First-principles data

Pb4SSe2Te in Cm (+1.5% biaxial strain in the (100) plane, other dimensions held) was studied in PBEsol, where its average electron effective mass equals 0.12 m_0.
Within r2SCAN, ordered Sn0.3Si0.7 in R3m is found to have a formation enthalpy of 0.15 eV atom⁻¹.
Within PET-OMAD-S (machine-learned potential), simple cubic Sb is found to have a VRH shear modulus G of 30.76 GPa, an isotropic Young's modulus in the Voigt–Reuss–Hill (VRH) scheme of 79.15 GPa, a C11 of 144.7 GPa, a C12 of 20.29 GPa, a C44 of 18.40 GPa and a Poisson's ratio νH in the Hill approximation of 0.286. When Sb (R-3m) is measured, the Young's modulus is 77.9 GPa (as-cast). When Sb (trigonal, R-3m) is measured, the shear modulus is 20 GPa. When Sb (α-As type, R-3m) is measured, the Poisson's ratio is 0.25.
V4NbC5 (vanadium niobium carbide) in I4/mmm (on the lattice of Ta4NbC5) was studied in PBE, where its calculated Eg equals 0.00 eV.
Within PBE, La2Co6Ge3 (lanthanum cobalt germanide) in P-62m is found to have a maximum local spin moment of 1.340 μB.
Within PET-MAD-S 1.6 (machine-learned potential), ordered LiTa0.5Nb0.5S3 in R3 (-1% biaxial strain in the (0001) plane) is found to have an atomic volume of 18.9 Å³/atom.
La2WS6 in R-3 was studied in PET-OMAD-S (machine-learned potential), where its VRH shear modulus G equals 11.13 GPa, its isotropic Young's modulus in the Voigt–Reuss–Hill (VRH) scheme equals 29.57 GPa, its C11 equals 61.84 GPa, its C12 equals 40.76 GPa, its C13 equals 15.82 GPa and its C33 equals 27.22 GPa.
Within PBE, ordered CuIn0.5Al0.5O2 in P-3m1 (+2.4% uniaxial strain along [1-100]) is found to have a lowest optical-branch frequency at the BZ center (negative for an imaginary mode) of 51.51 1/cm.
the Ag-Cu-Al compound AgCu2Al in F-43m was studied in r2SCAN, where its N(E) within ~0.2 eV of EF equals 0.258 states/eV per atom and its average electron speed at the Fermi level equals 12.92 10⁵ m/s.
Within LAK, TiIrO4 (titanium iridium oxide) in Cmmm (+5.4% shear strain between [010] and [100]) is found to have a N(E) within ~0.2 eV of EF of 0.389 states/eV per atom.
Within PBE, GaBO2S in Ima2 is found to have a direction-averaged hole mass mh (harmonic mean) of 3.428 m_0.
A 2D sheet of GeSc2SeTe3 (+1% biaxial strain in its plane) was studied in MS2 (remark: doubtful), where its CBM depth below vacuum equals 4.74 eV.
Within PET-MAD-S 1.6 (machine-learned potential), M'-YTaO4 (+1% biaxial strain in the (100) plane) is found to have an atomic volume of 12.4 Å³/atom. In experiments on unstrained YTaO4 (P2/c), the volume is 12.21 Å³/atom (diffraction).
Within PBEsol, ordered Sn0.5Ge0.5Se0.5Te0.5 in Pmm2 (-0.75% biaxial strain in the (001) plane) is found to have an atomic volume of 27.1 Å³/atom.
V2CO in R-3m was studied in WC, where its N(E) within ~0.2 eV of EF equals 0.531 states/eV per atom and its average electron speed at the Fermi level equals 4.014 10⁵ m/s.
Within MACE-MPA-0 (machine-learned potential), tetragonal WSi2 in I4/mmm (remark: without LO-TO splitting) is found to have a highest phonon wavenumber at q = 0 (without LO–TO splitting) of 407 1/cm. When WSi2 (I4/mmm) is measured, the highest zone-centre phonon is 450 cm⁻¹ (film, Raman scattering).
MgCdZnO3 (magnesium cadmium zinc oxide) in P3m1 (+1.5% uniaxial strain along [0001]) was studied in PBE (remark: without LO-TO splitting), where its highest phonon wavenumber at q = 0 (without LO–TO splitting) equals 558 1/cm.
Sc3Al2InN6 in P1 (P1 order) was studied in PET-OMAD-S (machine-learned potential), where its formation enthalpy equals -1.37 eV atom⁻¹.
EuNd4Co10As10 (europium neodymium cobalt arsenide) in I4/mmm was studied in PBE+U, where its formation enthalpy equals -0.70 eV atom⁻¹.
Within LDA, As2Se3 in C2/m (+3% biaxial strain in the (100) plane) is found to have a calculated smallest direct gap of 0.414 eV. Measurements on unstrained As2Se3 (phase not stated) find a smallest direct gap of 2.0 eV (single crystal, 300 K, optical absorption).
Within PBE, ordered Mg0.875Zn0.125O in P2/m (+3% biaxial strain in the (010) plane, other dimensions held) is found to have a strain energy of 18.92 meV atom⁻¹ and a ⟨σ∥⟩ (tension positive) of 10.16 GPa.
Within PBE, ordered Sn0.2Si0.8C in R3m (at 3 GPa) is found to have a calculated Eg of 1.05 eV.
Ti3Se2O4 in C2 was studied in MACE-MPA-0 (machine-learned potential), where its formation enthalpy equals -2.34 eV atom⁻¹.
ordered Cd0.5Zn0.5S0.75Se0.25 in P3m1 was studied in GLLB-SC, where its direction-averaged hole mass mh (harmonic mean) equals 0.409 m_0.